Experimentally, AgGaSe2 (I-42d) has a volume of 24.42 Å³/atom (diffraction). Calculations on chalcopyrite AgGaSe2 (I-42d) with PBE yield a mean atomic volume of 25.7 A^3/atom.
With CHGNet 0.3.0 (machine-learned potential), we obtain for Ni2SO (P4/mmm) a mean atomic volume of 11.5 A^3/atom.
With PBEsol, we obtain for ZrW3GeSi7 (I4mm) a computed bandgap of 0.00 eV.
With PBE, we obtain for cubic perovskite SnPbO3 (pressurized to 6 GPa) (remark: doubtful) an orientationally averaged effective hole mass (harmonic average) of 1.436 m0.
With GLLB-SC, we obtain for HfO2 (Pnma) (with the lattice vectors of TiO2) an effective mass of electrons of 0.58 m0.
With SevenNet-l3i5 (machine-learned potential), we obtain for BaCaF2Br2 (R3m) a minimum optical phonon frequency ω_min at the Γ point (imaginary modes negative) of 33.73 cm^-1.
As measured, unstrained Se (trigonal, P3121) has a hole mass of 1.4 m_e (density-of-states). Calculations on trigonal Se (P3_121) (biaxially strained by +2% in the (0001) plane) with r2SCAN+D3(BJ) yield an orientationally averaged effective hole mass (harmonic average) of 0.430 m0, an E(ε) − E(0) of 1.246 meV atom⁻¹ and an average of the two in-plane principal stresses (tension taken as positive) of 0.356 GPa.
Calculations on β1-Ni3Si with PBEsol yield a bulk modulus K of 249 GPa.
Calculations on InAlS3 (Cm) (-3% uniaxial strain along [010]) with GW (G₀W₀@PBE) yield a computed minimum direct band gap of 2.643 eV.
In experiments on unstrained MnTiO3 (R-3), the volume is 10.89 Å³/atom (diffraction). With rigid-ion Morse (force field), we obtain for pyrophanite (MnTiO3) (R-3) (-1% uniaxial strain along [0001]) a mean atomic volume of 11.1 A^3/atom.
Calculations on Sn4S5Se3 (Cm) with SevenNet-0 (machine-learned potential) yield a mean atomic volume of 25.9 A^3/atom.
With PBEsol, we obtain for GeSiO4 (P2_1) (pressurized to 2 GPa) a mean atomic volume of 14.3 A^3/atom.
Calculations on orthorhombic OsB2 (Pmmn) with rSCAN (remark: doubtful: it includes the strain energy of another functional's geometry) yield an enthalpy of formation of -0.23 eV/atom.
Calculations on YSc2N3 (C2/m) with PBE yield a mean atomic volume of 12.6 A^3/atom.
With PBEsol, we obtain for a sheet of InGaSTe2 (on the lattice of InSbSTe2) (remark: doubtful) a work function Φ of 5.34 eV.
With LDA, we obtain for Ni11Ge2Te4 (P4mm) a computed bandgap of 0.00 eV.
Calculations on AlSc3N4 (Pm) with PBE yield a ⟨d_NN⟩ (Al site, 4-fold coordination) of 2.007 Å.
In the lab, unstrained SnSr2O4 (Cmce) shows an optical gap of 4.6 eV (roughly, at an unstated temperature, by optical absorption). Calculations on K2NiF4-type SnSr2O4 (I4/mmm) (+2.4% equibiaxial strain in (100), other strain components zero) with r2SCAN+D3(BJ) yield a computed minimum direct band gap of 3.511 eV.
With Stillinger-Weber (force field), we obtain for a 2D sheet of WSSe (biaxially strained in plane by -0.8%) an E(ε) − E(0) of 1.812 meV atom⁻¹ and a mean normal membrane stress (tension positive) of -1.247 N/m.
Calculations on GaB5N3P3 (Amm2) with r2SCAN+D3(BJ) yield a computed bandgap of 0.00 eV.
With SevenNet-0 (machine-learned potential), we obtain for PbHfBa2O6 (P4/mmm) an enthalpy of formation of -2.57 eV/atom.
Calculations on Ru2PS2Br (P21) (+1.5% biaxial strain in the (001) plane) with PET-MAD-S 1.6 (machine-learned potential) yield a mean atomic volume of 16.8 A^3/atom.
With PBE, we obtain for Y3InN4 (I4/mmm) a computed minimum direct band gap of 0.899 eV.
Calculations on Al3InN4 (P3m1) (pressurized to 10 GPa) with PBE+D3(BJ) yield a computed bandgap of 1.48 eV.